First-principles data

Y4Ru2O11 (P2) was studied in the learned potential PET-MAD, at its own relaxed structure and not DFT's, where its volume in a learned potential, at its own relaxed structure equals 12.89 Å³ per atom, its formation energy in a learned potential, at its own relaxed structures equals -2.568 eV per atom and its energy above rivals in a learned potential, at its own relaxed structures equals 174 meV per atom.
Al2SiC2 (P3m1) was studied in the learned potential PET-MAD, at its own relaxed structure and not DFT's, where its volume in a learned potential, at its own relaxed structure equals 11.94 Å³ per atom, its formation energy in a learned potential, at its own relaxed structures equals -0.127 eV per atom and its energy above rivals in a learned potential, at its own relaxed structures equals 86 meV per atom.
Ag2Sr2O3 (Imm2) was studied in the learned potential PET-MAD, at its own relaxed structure and not DFT's, where its volume in a learned potential, at its own relaxed structure equals 18.25 Å³ per atom, its formation energy in a learned potential, at its own relaxed structures equals -1.640 eV per atom and its energy above rivals in a learned potential, at its own relaxed structures equals 180 meV per atom.
Within the learned potential PET-MAD, at its own relaxed structure and not DFT's, Sc2Si2N4Se (R-3) is found to have a volume in a learned potential, at its own relaxed structure of 15.42 Å³ per atom, a formation energy in a learned potential, at its own relaxed structures of -1.355 eV per atom and an energy above rivals in a learned potential, at its own relaxed structures of 324 meV per atom.
SrO2 (C2/c) was studied in the learned potential PET-MAD, at its own relaxed structure and not DFT's, where its volume in a learned potential, at its own relaxed structure equals 14.62 Å³ per atom, its formation energy in a learned potential, at its own relaxed structures equals -2.112 eV per atom and its energy above rivals in a learned potential, at its own relaxed structures equals -105 meV per atom. In the lab, SrO2 (I4/mmm) shows a volume of 13.76 Å³/atom (diffraction). In the lab, SrO2 (tetragonal, I4/mmm) shows a formation enthalpy of -153.2 kcal/mol (298 K).
Within the learned potential PET-MAD, at its own relaxed structure and not DFT's, Ba3RuP3 (R3m) is found to have a volume in a learned potential, at its own relaxed structure of 28.62 Å³ per atom, a formation energy in a learned potential, at its own relaxed structures of -0.777 eV per atom and an energy above rivals in a learned potential, at its own relaxed structures of 447 meV per atom.
YNi2F7 (Imma) was studied in the learned potential PET-OMATPES, at its own relaxed structure and not DFT's, where its volume in a learned potential, at its own relaxed structure equals 12.77 Å³ per atom, its formation energy in a learned potential, at its own relaxed structures equals -3.037 eV per atom and its energy above rivals in a learned potential, at its own relaxed structures equals 114 meV per atom.
AuRu2O6 (P-1) was studied in the learned potential PET-MAD, at its own relaxed structure and not DFT's, where its volume in a learned potential, at its own relaxed structure equals 14.33 Å³ per atom, its formation energy in a learned potential, at its own relaxed structures equals -0.673 eV per atom and its energy above rivals in a learned potential, at its own relaxed structures equals 153 meV per atom.
Within the learned potential PET-MAD, at its own relaxed structure and not DFT's, BaIrTe3 (C2/m) is found to have a volume in a learned potential, at its own relaxed structure of 36.80 Å³ per atom, a formation energy in a learned potential, at its own relaxed structures of -0.604 eV per atom and an energy above rivals in a learned potential, at its own relaxed structures of 475 meV per atom.
Ga2HfO5 (C2/c) was studied in the learned potential PET-MAD, at its own relaxed structure and not DFT's, where its volume in a learned potential, at its own relaxed structure equals 12.45 Å³ per atom, its formation energy in a learned potential, at its own relaxed structures equals -2.540 eV per atom and its energy above rivals in a learned potential, at its own relaxed structures equals 196 meV per atom.
SrLaAl (P2/m) was studied in the learned potential PET-MAD, at its own relaxed structure and not DFT's, where its volume in a learned potential, at its own relaxed structure equals 35.82 Å³ per atom, its formation energy in a learned potential, at its own relaxed structures equals -0.236 eV per atom and its energy above rivals in a learned potential, at its own relaxed structures equals 68 meV per atom.
YAuO3 (Pbcm) was studied in the learned potential PET-MAD, at its own relaxed structure and not DFT's, where its volume in a learned potential, at its own relaxed structure equals 13.47 Å³ per atom, its formation energy in a learned potential, at its own relaxed structures equals -2.094 eV per atom and its energy above rivals in a learned potential, at its own relaxed structures equals -25 meV per atom.
Within the learned potential PET-OMATPES, at its own relaxed structure and not DFT's, NiZr2N3 (R-3m) is found to have a volume in a learned potential, at its own relaxed structure of 13.19 Å³ per atom, a formation energy in a learned potential, at its own relaxed structures of -1.289 eV per atom and an energy above rivals in a learned potential, at its own relaxed structures of 125 meV per atom.
CoSe2 (P-3m1) was studied in the learned potential PET-OMATPES, at its own relaxed structure and not DFT's, where its volume in a learned potential, at its own relaxed structure equals 18.05 Å³ per atom, its formation energy in a learned potential, at its own relaxed structures equals -0.307 eV per atom and its energy above rivals in a learned potential, at its own relaxed structures equals 30 meV per atom. When CoSe2 (Pa-3) is measured, the volume is 16.76 Å³/atom (diffraction) and the formation enthalpy is -105.5 kJ/mol (298.15 K, selected mean of calorimetric and electrochemical cell values).
Within the learned potential PET-MAD, at its own relaxed structure and not DFT's, Na2Pb (P6/mmm) is found to have a volume in a learned potential, at its own relaxed structure of 27.45 Å³ per atom, a formation energy in a learned potential, at its own relaxed structures of -0.230 eV per atom and an energy above rivals in a learned potential, at its own relaxed structures of 32 meV per atom.
La2SbO5 (P-1) was studied in the learned potential PET-MAD, at its own relaxed structure and not DFT's, where its volume in a learned potential, at its own relaxed structure equals 15.75 Å³ per atom, its formation energy in a learned potential, at its own relaxed structures equals -2.925 eV per atom and its energy above rivals in a learned potential, at its own relaxed structures equals 71 meV per atom.
Within the learned potential PET-MAD, at its own relaxed structure and not DFT's, LaSiAs3 (P21) is found to have a volume in a learned potential, at its own relaxed structure of 24.44 Å³ per atom, a formation energy in a learned potential, at its own relaxed structures of -0.804 eV per atom and an energy above rivals in a learned potential, at its own relaxed structures of -11 meV per atom. In experiments on LaSiAs3 (Pbca), the volume is 23.89 Å³/atom (diffraction).